compound	space group	method	mean atomic volume [A^3/atom]	measured
La5Ru3Al2	I213	DFT-r2SCAN	24.6	-
BeSb2	P-4m2, no. 115	r2SCAN+rVV10	23.4	-
HfGa2-type Al2Ti	-	DFT-r2SCAN	15.7	Al2Ti (Cmmm): volume = 16.09 Å³/atom (diffraction)
CuCr2O4	I41/amd	r2SCAN+U	10.2	volume = 10.10 Å³/atom (293 K, diffraction)